Calculated properties

PBE0@PBE predicts that the ordered In0.5Al0.5N(1 1 0) surface [I-42d] (8.4 Å thick film) has an electron affinity of 3.85 eV.

HSE06@PBE predicts that a slab model of the (100) surface of HfO2 (hafnium(IV) oxide) (~8 Å thick, outermost O replaced by S) has an electron affinity of 4.57 eV.

optB88-vdW gives a two-dimensional (2D) nanosheet of ordered W0.5Mo0.5Se2 [Pmmn] (1-layer slab) an electron affinity of 3.88 eV.

HSE06@PBE predicts that the ZrHfSr2O6(1 0 0) surface [I4/m] (5.7 Å thick film) has an electron affinity of 1.41 eV.

PBEsol gives the InGaAsSb(11-20) surface [P3m1] (4.4 Å thick film) an electron affinity of 3.54 eV.

rSCAN predicts that the ordered Ge0.2Si0.8(1 0 0) surface [C2/m] (H-terminated 11.3 Å slab) has an electron affinity of 3.63 eV.

HSE06 gives the ordered AlAs0.8Sb0.2(1 0 0) surface [I-4m2] (8.2 Å thick film) an electron affinity of 4.03 eV.

HSE06@PBE predicts that a two-dimensional (2D) nanosheet of orthorhombic germanium(II) selenide (2-layer stack) has an electron affinity of 3.43 eV. Measurements on GeSe (Pnma) find an electron affinity of 4.27 eV (ionisation energy less the band gap).

HSE06@PBE predicts that the (0 0 1) surface plane of NaH (sodium hydride) [Fm-3m] (16.8 Å thick film) has an electron affinity of 0.82 eV.

PBEsol+D3 gives a two-dimensional (2D) nanosheet of ε-gallium monotelluride [P-6m2] (1-layer slab) an electron affinity of 3.65 eV.

PBEsol+D3 gives a two-dimensional (2D) nanosheet of BiSb3Te6 [Cm] (1-layer slab) an electron affinity of 4.22 eV.

HSE06@PBE gives the (100) surface of CdZn2S2Se [Imm2] (6.0 Å film) an electron affinity of 3.68 eV.

HSE06 gives the chalcopyrite copper aluminium disulphide(1 1 0) surface (9.4 Å thick film) an electron affinity of 3.84 eV.

optB86b-vdW gives the ordered Sn0.5Ge0.25Si0.25(11-20) surface [R3m] (H-terminated 6.4 Å slab) an electron affinity of 3.60 eV.

r²SCAN+D3(BJ) gives a sheet of Bi2Te3 [R-3m] (2 layers) an electron affinity of 4.34 eV. Measurements on Bi2Te3 (R-3m) find an electron affinity of 5.2 eV.

HSE06 predicts that a neutral Bi-on-Sb antisite defect in a sheet of Bi4Sb2Te9 (calculated in a cell of 30 atoms) has an electron affinity of 4.33 eV.